* SnBi8Se (#44): r²SCAN+rVV10, from the optical spectrum intraband plasma energy ħω_p 1.60 eV
* Bi2CuI7 (1 0 1) (#1): r²SCAN+rVV10 γ_surf 0.21 J m-2
* KSrTiTaO6 (#99): r²SCAN+rVV10 atomic volume 12.3 Å³/atom
* ordered BaIn1.5Ga0.5P2 (#156): r²SCAN+rVV10 atomic volume 26.7 Å³/atom
* Be2AlCN (R3m): r2SCAN total magnetic moment per atom 0.00 μB/atom
* stannous tungstate (SnWO4) (#52): r²SCAN+U bulk elastic modulus 84 GPa; vs measured: bulk modulus = 73.6 GPa (synchrotron powder XRD in a diamond-anvil cell)
* BaNi3P8 (#63): r2SCAN ρ_calc 4.34 g/cc, ΔE vs. competing phases 95 meV per atom, cohesive energy of the solid 4.08 eV per atom, D(EF) 0.27 per eV per atom
* CuBe2BS4 (1 0 2) (#82): r2SCAN γ_surf 0.52 J m-2
* CuPS (#144): r²SCAN+rVV10 E_form -0.28 eV per atom
* CaScAsF2 (#156): r2SCAN static dielectric constant 19.5
* cadmium orthosilicate (Cd2SiO4) (#148): r²SCAN0 (remark: without LO-TO splitting) highest phonon wavenumber at q = 0 (without LO–TO splitting) 995 1/cm
* Hg9Al2Ge4F24 (P-3): r²SCAN+D4 atomic volume 14.6 Å³/atom